{"formula": "ZnSiN2 (zinc silicon nitride)", "sg": "P3m1, no. 156", "case": "+2% uniaxial deformation along [0001], cell otherwise fixed", "xc": "DFT (PBE)", "electron band mass [m_e]": 0.19}
{"formula": "Hg2Pb6S3Se5", "sg": "Pm, no. 6", "xc": "r2SCAN meta-GGA", "mass per unit volume [g/cm^3]": 7.781, "average nearest-neighbor distance [Å]": 2.737, "a-axis length [Å]": 7.559, "lattice parameter b [Å]": 4.356, "c-axis lattice parameter [Å]": 14.22, "lattice angle β of the conventional cell [°]": 103.3}
{"formula": "K6IrCrF12", "sg": "R-3m", "case": "at 8 GPa", "xc": "PET-OMat-S+D3(BJ) (machine-learned potential)", "atomic volume [Å^3/atom]": 15.3}
{"formula": "TiSiO4 (titanium orthosilicate)", "sg": "F-43m, no. 216", "xc": "r2SCAN meta-GGA", "bulk elastic modulus [GPa]": 122}
{"formula": "Al2V3N", "sg": "P4_132, no. 213", "case": "biaxially strained by +3% in the (001) plane", "xc": "revPBE", "density of states within about 0.4 eV of the Fermi energy [states/eV per atom]": 0.652}
{"formula": "Sc3Y2N5", "sg": "C2/m, no. 12", "xc": "PET-OMat-S (machine-learned potential)", "E_f [eV/atom]": -1.85}
{"formula": "WSnO5", "sg": "Cc, no. 9", "xc": "TPSS", "remark": "doubtful: it includes the strain energy of another functional's geometry", "E_f [eV/atom]": -1.80}
{"formula": "Sn4GeS5Se5", "sg": "P3m1", "xc": "r²SCAN+rVV10", "theoretical energy band gap [eV]": 0.32}
{"formula": "Al2InYN4", "sg": "Cm, no. 8", "xc": "DFT (PBE)", "electron band mass [m_e]": 0.20}
{"formula": "tetradymite-type Sb2SeTe2", "case": "biaxially strained by +2.25% in the (0001) plane", "xc": "MACE-MPA-0+D3(BJ) (machine-learned potential)", "atomic volume [Å^3/atom]": 30.1, "expt.": "unstrained Sb2SeTe2 (R-3m): volume = 30.32 Å³/atom (302 K, diffraction)"}
{"formula": "WSTe", "sg": "R3m, no. 160", "case": "biaxially strained by +1% in the (0001) plane", "xc": "GW (G0W0 from PBE)", "theoretical energy band gap [eV]": 0.75}
{"formula": "SiO2", "sg": "P6322", "case": "at 2 GPa", "xc": "MACE-MPA-0 (machine-learned potential)", "lowest zone-centre optic mode frequency (negative when imaginary) [cm⁻¹]": -34.50}
{"formula": "InCd3", "sg": "Pm-3m, no. 221", "case": "with the lattice vectors of Ag3In", "xc": "PET-OMat-S (machine-learned potential)", "longitudinal wave velocity of the polycrystalline aggregate [km s⁻¹]": 4.115, "S-wave velocity of the polycrystalline material [km s⁻¹]": 1.615, "ΘD (elastic) [K]": 204.3}
{"formula": "Al2Ga2Sr", "sg": "Imm2, no. 44", "xc": "DFT (PBE)", "E_f [eV/atom]": -0.33}
{"formula": "HgCd2Zn2S5", "sg": "R3m", "case": "+3% biaxial strain in the (0001) plane, other dimensions held", "xc": "DFT (PBE)", "theoretical lowest direct bandgap [eV]": 0.566}
{"formula": "Mo2Ti", "sg": "Fmmm, no. 69", "case": "+1.5% biaxial strain in (010), no Poisson relaxation", "xc": "EAM (force field)", "energy difference ΔE with respect to the unstrained lattice [meV/atom]": 10.10, "mean in-plane stress σ∥ (positive = tensile) [GPa]": 6.416}
{"formula": "SnSi2Ge3", "sg": "Imm2, no. 44", "xc": "GFN1-xTB (tight binding)", "lowest zone-centre optic mode frequency (negative when imaginary) [cm⁻¹]": 51.69}
{"formula": "CoLiCsF4", "sg": "P4/mmm, no. 123", "xc": "LDA+U", "maximum local spin moment [μ_B]": 2.629}
{"formula": "Mg2AsI", "sg": "R3m, no. 160", "xc": "PET-MAD-S 1.6 (machine-learned potential)", "remark": "without LO-TO splitting", "maximum zone-center phonon frequency (no LO-TO splitting) [cm⁻¹]": 358}
{"formula": "MoMnGe2", "sg": "P2_1, no. 4", "case": "biaxially strained by -2% in the (001) plane", "xc": "DFT-LDA", "magnetic moment per atom [μ_B/atom]": 0.53}
{"formula": "CoPdGeSi", "sg": "Pm, no. 6", "xc": "DFT (PBE)", "remark": "doubtful: it includes the strain energy of another functional's geometry", "E_f [eV/atom]": -0.36}
{"formula": "Li3SbTe3S", "sg": "R3m, no. 160", "xc": "DFT (PBE)", "bulk elastic modulus [GPa]": 6}
{"formula": "InTe", "sg": "P63/mmc", "xc": "r²SCAN+rVV10", "single-crystal elastic constant C13 [GPa]": 9.57, "single-crystal elastic constant C33 [GPa]": 30.09, "single-crystal elastic constant C44 [GPa]": 8.43}
{"formula": "Ti2GeSiO8", "sg": "C2/m, no. 12", "xc": "DFT (PBEsol)", "E_f [eV/atom]": -2.70}